DFT results

| Crystal | Symmetry | System | Functional | Remark | Result | measured |
|---|---|---|---|---|---|---|
| MnPtSi2 | P21 | no spin | r2SCAN | - | electronic density of states near the Fermi level (within about 0.2 eV) 0.791 states/eV per atom | - |
| potassium palladium copper chloride (K2PdCu2Cl8) | C2/m | - | r2SCAN | - | maximum spin magnetic moment on a single atom 0.558 μB | - |
| half-Heusler YNiBi | F-43m | +2% biaxial strain in the (001) plane | WC | - | lowest optical-branch frequency at the BZ center (negative for an imaginary mode) 137.3 1/cm | - |
| Sn2O3H2 | R-3 | - | TM | - | median optical transition energy E_med 7.547 eV | - |
| calcium ruthenium carbide (CaRuC) | P4/nmm | at 1.5 GPa | PBEsol+DMFT | - | highest long-lived on-site d-electron moment in the paramagnetic (PM) phase 0.070 μB; instantaneous d-shell moment (maximum over sites) 1.484 μB; QP mass enhancement 1.048 | - |
| Ce2O2S | P-3m1 | +1% biaxial strain in the (0001) plane | SevenNet-l3i5 (machine-learned potential) | - | average volume per atom 18.6 Å3/atom | - |
| DyHO2 | P21/m | - | TASK | - | net spin moment 1.25 μ_B/atom | - |
| tetradymite-type Sb2SeTe2 | - | - | r2SCAN+rVV10 | - | average volume per atom 31.1 Å3/atom | volume 30.32 Å³/atom (302 K, diffraction) |
| SrCuO6I | P-31c | -3% biaxial strain in the (0001) plane | PET-OMat-S (machine-learned potential) | - | energy difference ΔE with respect to the unstrained lattice 17.12 meV atom⁻¹; mean biaxial stress (tension positive) -6.702 GPa | - |
| C12H8O4S4 | C2221 | - | rVV10 | - | electron effective mass 1.82 m0 | - |
| intermetallic CrRh5 | P4/mmm | -1.2% uniaxial strain along [100] | MS-B86bl | - | electronic density of states near the Fermi level (within about 0.2 eV) 1.044 states/eV per atom; energy difference ΔE with respect to the unstrained lattice 3.178 meV atom⁻¹; longitudinal stress in uniaxial tension (+) or compression (−) -6.139 GPa | - |
| Cu4ZnCdAl2Te8 | Amm2 | +1% biaxial strain in the (001) plane | r2SCAN | - | electronic density of states near the Fermi level (within about 0.4 eV) 0.493 states/eV per atom; energy difference ΔE with respect to the unstrained lattice 0.960 meV atom⁻¹; mean biaxial stress (tension positive) 0.429 GPa | - |
| intermetallic Fe3Pt4Ga | Pmmm | - | PBEsol | without LO-TO splitting | highest phonon wavenumber at q = 0 (without LO–TO splitting) 244 1/cm | - |
| scheelite-type barium tungsten oxide | I41/a | - | r2SCAN | - | formation enthalpy -2.88 eV/atom | formation enthalpy -402 kcal/mol (298 K) |
| 3R-tungsten(IV) sulfide | - | +4.5% shear strain between [1-100] and [11-20] | HSE06+D3 | - | calculated lowest direct band-gap energy E_dir 2.410 eV; direction-averaged hole mass mh (harmonic mean) 0.651 m0; energy difference ΔE with respect to the unstrained lattice 11.53 meV atom⁻¹; shearing stress 4.641 GPa | WS2 (single layer, P63/mmc): hole mass 0.39 m_e (monolayer, film, 300 K, parabolic fit of ARPES bands); unstrained WS2 (3R, R3m): smallest direct gap 2.06 eV (77 K, A exciton transition energy, exciton binding not added) |
| Mo2VSe2Te4 | P3m1 | +2% biaxial strain in the (0001) plane, other dimensions held | r2SCAN+rVV10 | - | ⟨dNN⟩ 2.670 Å; shortest center-to-vertex distance in the Mo coordination polyhedron 2.724 Å; distance from Mo to its farthest first-shell neighbor 2.728 Å | - |
| In2GaP2As | Imm2 | - | r2SCAN | - | cell parameter a 4.099 Å; lattice constant b 4.116 Å; length of lattice vector c 17.57 Å; density 4.889 g/cc; ⟨dNN⟩ 2.490 Å | - |
| C12H12F4CuN2 | P-1 | - | rVV10 | - | formation enthalpy -0.44 eV/atom | - |
| Si3GeC4 | Amm2 | at 3 GPa | GFN1-xTB (tight binding) | - | calculated band-gap energy 2.90 eV | - |
| rubidium magnesium chromium chloride (RbMgCrCl6) | P312 | - | PET-OMat-S (machine-learned potential) | - | lowest optical-branch frequency at the BZ center (negative for an imaginary mode) 54.51 1/cm | - |
| lead cadmium tin sulfide (Pb2CdSn3S6) | C2/m | - | r2SCAN-L | doubtful | electron effective mass 0.20 m0 | - |
| La3CuSiSe7 | P63 | - | PBEsol | - | cell parameter a 10.62 Å; length of lattice vector c 6.035 Å; density 5.975 g/cc; ⟨dNN⟩ 2.475 Å | a = 10.712 Å (hexagonal), density 5.836 g/cm³ (hexagonal, calculated from X-ray cell) |
| MgPb3TeS2Se | P1 | at 1.5 GPa | vdW-DF-cx | - | calculated lowest direct band-gap energy E_dir 1.104 eV | - |
| strontium tin zirconium oxide (SrSnZr2O6) | R3 | - | GW (G0W0 from HSE06) | - | calculated lowest direct band-gap energy E_dir 4.779 eV | - |